Simulation summary

[GGA-PBEsol] monoclinic MgLa2TiO6 [C2/m], -1.2% uniaxial strain along [001] (remark: without LO-TO splitting): maximum zone-center phonon frequency (no LO-TO splitting) = 722 cm^-1; vs experiment: unstrained MgLa2TiO6 (P21/c): highest zone-centre phonon 722.2 cm⁻¹ (powder, Raman)